Computed values

DFT (PBEsol) gives SnHgS$_2$ in R3m, No. 160 a lowest optical phonon at the zone centre (negative if imaginary) of 22.07 cm⁻¹.

DFT (r2SCAN) predicts that AlMo5 in Cmmm has a lowest optical phonon at the zone centre (negative if imaginary) of 138.2 cm⁻¹.

DFT (r2SCAN) predicts that CoFeO$_3$ in R3c, No. 161 (remark: doubtful) has a lowest optical phonon at the zone centre (negative if imaginary) of -465.4 cm⁻¹.

DFT (r2SCAN) predicts that niobium digermanide in Fddd, No. 70 has a lowest optical phonon at the zone centre (negative if imaginary) of 106.5 cm⁻¹.

PET-OMAD-S (machine-learned potential) predicts that SrPd$_2$SiAs in I4mm, No. 107 has a lowest optical phonon at the zone centre (negative if imaginary) of 90.66 cm⁻¹.

DFT (PBEsol) gives TiAl2Si2 in P-3m1 a lowest optical phonon at the zone centre (negative if imaginary) of 160.3 cm⁻¹.

PET-MAD-S 1.6 (machine-learned potential) gives InGaTlSb$_3$ in Cc, No. 9 a lowest optical phonon at the zone centre (negative if imaginary) of 29.95 cm⁻¹.

DFT (r2SCAN) gives Co$_4$Si in I4/m, No. 87 ([001] axis strained by -1.5%, remaining dimensions unchanged) a lowest optical phonon at the zone centre (negative if imaginary) of 184.0 cm⁻¹.

WC predicts that tetragonal platinous sulfide (-1.5% axial strain in the [100] direction) has a lowest optical phonon at the zone centre (negative if imaginary) of 105.0 cm⁻¹.

DFT (r2SCAN) gives BaBi in P-6m2, No. 187 a lowest optical phonon at the zone centre (negative if imaginary) of 57.23 cm⁻¹.

DFT (r2SCAN) gives lanthanum orthotantalate in I4$_1$/a, No. 88 a lowest optical phonon at the zone centre (negative if imaginary) of 65.95 cm⁻¹, a mean electronic relative permittivity of 4.150, a long-wavelength refractive index (mean over directions) of 2.037 and a birefringence (extraordinary less ordinary index) of -0.035. In experiments on LaTaO4 (monoclinic P21/c), the electronic permittivity is 4.63 (ceramic, 300 K, infrared reflectivity fit).

hybrid DFT (HSE06) gives A15 V3Ir in Pm-3n (+3% uniaxial strain along [001]) a lowest optical phonon at the zone centre (negative if imaginary) of 141.3 cm⁻¹.

SG4 predicts that Ag$_2$InGa in P4/mmm, No. 123 has a lowest optical phonon at the zone centre (negative if imaginary) of 43.27 cm⁻¹.

PET-OMAD-S (machine-learned potential) predicts that BaGa$_3$Al in I4mm, No. 107 has a lowest optical phonon at the zone centre (negative if imaginary) of 50.24 cm⁻¹.

PET-OMAD-S (machine-learned potential) predicts that CdZn$_2$Se$_3$ in P3m1, No. 156 has a lowest optical phonon at the zone centre (negative if imaginary) of 36.74 cm⁻¹.

DFT (r2SCAN) gives CsKSe in F-43m a lowest optical phonon at the zone centre (negative if imaginary) of 83.14 cm⁻¹, a mean lattice thermal conductivity at 300 K of 0.687 W/(m K) and a mean lattice thermal conductivity at 300 K with a single isotope of each element of 0.687 W/(m K).

DFT (PBEsol) gives LiTlC in F-43m, No. 216 a lowest optical phonon at the zone centre (negative if imaginary) of 319.3 cm⁻¹.

DFT (PBEsol) gives CdSnS$_2$ in P4/mmm, No. 123 a lowest optical phonon at the zone centre (negative if imaginary) of 51.65 cm⁻¹.

Stillinger-Weber (force field) predicts that Hg5S3Te2 in R3m has a lowest optical phonon at the zone centre (negative if imaginary) of 25.49 cm⁻¹.

DFT (r2SCAN) gives Ca2AuBi in Fm-3m a lowest optical phonon at the zone centre (negative if imaginary) of 35.64 cm⁻¹.

r2SCAN+D3(BJ) gives hafnium triselenide in P2$_1$/m, No. 11 ((001)-plane biaxial strain: -1%) a lowest optical phonon at the zone centre (negative if imaginary) of 48.62 cm⁻¹.

DFT (PBEsol) gives NaInSe2 in P-3m1 (-1% biaxial strain in the (0001) plane) a lowest optical phonon at the zone centre (negative if imaginary) of 103.1 cm⁻¹.

PET-MAD-S 1.6 (machine-learned potential) gives SrAlF$_6$ in Fm-3m, No. 225 ((001)-plane biaxial strain: +2.4%) a lowest optical phonon at the zone centre (negative if imaginary) of -33.65 cm⁻¹.

DFT (PBEsol) predicts that In$_2$GaN$_3$ in P3m1, No. 156 has a lowest optical phonon at the zone centre (negative if imaginary) of 69.56 cm⁻¹, a mean lattice thermal conductivity at 300 K of 59.67 W/(m K), a lattice thermal conductivity across the c axis at 300 K of 62.34 W/(m K), a lattice thermal conductivity along the c axis at 300 K of 54.32 W/(m K) and a mean lattice thermal conductivity at 300 K with a single isotope of each element of 61.08 W/(m K).

PET-OMAD-S (machine-learned potential) gives Sc$_3$Pd$_2$Zn$_3$ in P-62m, No. 189 a lowest optical phonon at the zone centre (negative if imaginary) of 82.90 cm⁻¹.

r2SCAN+D3(BJ) gives sulfur(IV) oxide in P2$_1$2$_1$2$_1$, No. 19 (+1.5% shear, axes [001] and [010]) a lowest optical phonon at the zone centre (negative if imaginary) of 54.28 cm⁻¹.

hybrid DFT (HSE06) predicts that MgY3C in Pm-3m (+3% uniaxial strain along [110], other dimensions held) has a lowest optical phonon at the zone centre (negative if imaginary) of 91.63 cm⁻¹.

DFT-LDA predicts that Rh$_2$ZnIn in P4/mmm, No. 123 ((110)-plane biaxial strain: +2%) has a lowest optical phonon at the zone centre (negative if imaginary) of 112.5 cm⁻¹.

PET-MAD-S 1.6+D3(BJ) (machine-learned potential) predicts that cyclohexaselenium (elemental selenium) (at a pressure of 6 GPa) has a lowest optical phonon at the zone centre (negative if imaginary) of 91.87 cm⁻¹.

PET-OMAD-S (machine-learned potential) predicts that Al$_5$NP$_4$ in I-4, No. 82 has a lowest optical phonon at the zone centre (negative if imaginary) of 151.8 cm⁻¹, a mean lattice thermal conductivity at 300 K of 42.11 W/(m K), a lattice thermal conductivity across the c axis at 300 K of 42.91 W/(m K), a lattice thermal conductivity along the c axis at 300 K of 40.50 W/(m K) and a mean lattice thermal conductivity at 300 K with a single isotope of each element of 42.11 W/(m K).

r2SCAN+D3(BJ) predicts that 1T-hafnium(IV) selenide in P-3m1, No. 164 (+0.8% axial strain in the [1-100] direction) has a lowest optical phonon at the zone centre (negative if imaginary) of 103.8 cm⁻¹.

DFT (r2SCAN) predicts that Sn$_9$Si in R3m, No. 160 ((0001)-plane biaxial strain: +3%) has a lowest optical phonon at the zone centre (negative if imaginary) of 28.17 cm⁻¹.